Computed values

We ran DFT-r2SCAN on monoclinic Ti5N2 (C2/c, no. 15) and found that its particle elongation (Gibbs–Wulff construction) is 1.08, its Wulff shape flatness is 1.03, its surface area fraction of the dominant form on the equilibrium crystal shape is 24 %, its Wulff-shape surface energy Σγ_hkl A_hkl/ΣA_hkl is 2.354 J/m², its energy of formation of a 5 nm nanocrystal is -0.976 eV per atom and its Wulff shape sphericity Ψ is 0.95. When ThCo (Cmcm) is calculated with DFT-r2SCAN, the B_0 is 104 GPa. When monoclinic Zr4C3 (C2/m, no. 12) is calculated with DFT-r2SCAN, the mass per unit volume is 6.34 g/cc, the energy above the convex hull of competing phases is 12 meV atom⁻¹, the atomisation energy per atom is 7.44 eV per atom and the D(E_F) is 0.33 per eV per atom. When cubic Ni2SiO4 (Fd-3m, no. 227) (gap: HSE06, wavelength: 589, thickness: 500) is calculated with r²SCAN+U with independent particles and HSE06's gap, at long wavelengths, the n(0) (IPA) is 1.89 and the Δn(ω→0) in the IPA is 0.004. As measured, Ni2SiO4 (orthorhombic, Pnma) has a refractive index of 2.019 (at 589 nm, greatest principal value). We ran DFT-r2SCAN on the (100) Ga5Lu3O12 garnet surface (remark: with the NH3 split) and found that its E_ads(NH3) on a metal or metalloid ion is -2.71 eV. When LaAuSb2 (P4/nmm) is calculated with DFT-r2SCAN, the atomic volume is 26.5 A^3/atom. Experiment gives it a volume of 25.66 Å³/atom (diffraction). We ran DFT-r2SCAN on a B interstitial (B_i) in cubic NiCo7Si16 (Fm-3m, no. 225) and found that its B-induced change in net cell magnetic moment (one atom added) is 0.00 μB. We ran DFT-r2SCAN on tetragonal Hf2Ba3O7 (I4/mmm, no. 139) and found that its particle elongation (Gibbs–Wulff construction) is 1, its Wulff shape flatness is 1.79, its surface area fraction of the dominant form on the equilibrium crystal shape is 47 %, its Wulff-shape surface energy Σγ_hkl A_hkl/ΣA_hkl is 0.89 J/m², its energy of formation of a 5 nm nanocrystal is -3.397 eV per atom and its Wulff shape sphericity Ψ is 0.847. We ran derived from r²SCAN, and from the RPA on the lowest face (on RPBE's orbitals, with r²SCAN's relaxation) on tetragonal Hg2Mg (I4/mmm, no. 139) and found that its shear modulus times atomic spacing, normalized by the random-phase approximation (RPA) surface energy is 6.15. When Y31TcAg32 (Im-3m) is calculated with DFT-r2SCAN, the B_0 is 72 GPa. When orthorhombic MgCuO2 (Cmme, no. 67) is calculated with r²SCAN+rVV10, the ΔH_f is -1.88 eV per atom. When tetragonal ZnCaF4 (I41/a, no. 88) is calculated with DFT-HSE06, the calculated E_g is 7.84 eV. When AuSn3Se2 (P-3m1) is calculated with r²SCAN+rVV10, the magnetic moment per atom is 0.00 μB per atom. We ran r²SCAN+rVV10 on nickeline (NiAs) and found that its B_0 is 154 GPa. We ran DFT-r2SCAN on the (21-30) hexagonal Ga3Nb2Ti3 surface (P63/mcm, no. 193) and found that its work function Φ is 4.29 eV. When monoclinic Zn3TeSe2 (Cc, no. 9) is calculated with r²SCAN+rVV10, the magnetic moment per atom is 0.00 μB per atom. We ran r²SCAN+rVV10 on the (310) orthorhombic ZrGe2O6 surface (Pbcn, no. 60) and found that its surface formation energy is 1.66 J/m². When the (021) orthorhombic NiFe3 surface (Cmmm, no. 65) is calculated with DFT-r2SCAN, the work function Φ is 4.37 eV. We ran the study of a defect (r²SCAN+rVV10, against HSE06's band edges) on a Ni interstitial (Ni_i) in monoclinic HgAg2SiTeS3 (Cm, no. 8) and found that its mid-gap defect formation energy in the most favourable chemical-potential limit is 1.25 eV and its midgap interstitial formation energy E_form relative to the elemental phase is 0.71 eV. We ran DFT-r2SCAN on the (110) tetragonal Sc3Ge2 surface (P4/mbm, no. 127) and found that its surface formation energy is 1.49 J/m². We ran DFT-r2SCAN on trigonal GaSiO3 (P-31m, no. 162) and found that its minimum site-exchange energy of two unlike atoms is 2.28 eV. We ran DFT-r2SCAN on Gd3Ni2Ga9 (Immm) (remark: the magnetic order is undecided) and found that its magnetic moment per atom is 0.00 μB per atom. When the (211) surface of Ba3SnN (P4/mmm) is calculated with DFT-r2SCAN, the surface formation energy is 0.41 J/m². We ran DFT-r2SCAN on the (101) orthorhombic SnNb surface (Pnma, no. 62) (slab: large) and found that its H adsorption energy (r2SCAN) is -0.83 eV, its N adsorption energy (r2SCAN) is -1.74 eV and its r2SCAN-calculated ΔΔE_ads(H − N) is 0.909 eV. When the (011) orthorhombic AlFeHf surface (Cmcm, no. 63) is calculated with DFT-r2SCAN, the surface formation energy is 2.31 J/m². When α-GaLiO2 is calculated with DFT-HSE06, the magnetic moment per atom is 0.00 μB per atom. We ran r²SCAN+rVV10 on CrB-type ScSi and found that its atomic volume is 18.0 A^3/atom. We ran DFT-r2SCAN on cubic ReCrV2 (Fm-3m, no. 225) and found that its atomic volume is 13.3 A^3/atom. We ran r²SCAN (on a learned potential's structures, which DFT didn't relax again where its forces were small, with any size correction from that potential's own relaxations) on tetragonal ZrMgN2 (I41/amd, no. 141) and found that its interstitial Cu migration barrier along the lowest-energy path is 0.813 eV. We ran r²SCAN+rVV10 on a H interstitial (H_i) in orthorhombic Bi3Pt2Ba3 (Cmcm, no. 63) and found that its H binding energy (one added atom) is 0.50 eV, its lattice volume expansion due to a single hydrogen interstitial is 5.5 Å³ and its H-induced change in net cell magnetic moment (one atom added) is 0.00 μB. We ran RPBE on the (001) tetragonal Ir2FeU surface (P4/mmm, no. 123) (slab: large) and found that its adsorption energy of atomic oxygen at the GGA-RPBE level is -0.90 eV. We ran r²SCAN+rVV10 on the (100) monoclinic SnHgAg2Se2S2 surface (C2, no. 5) and found that its semilocal electron affinity χ = E_vac − E_C is 5.08 eV and its ionization energy (IE) calculated with a semilocal XC functional is 5.25 eV.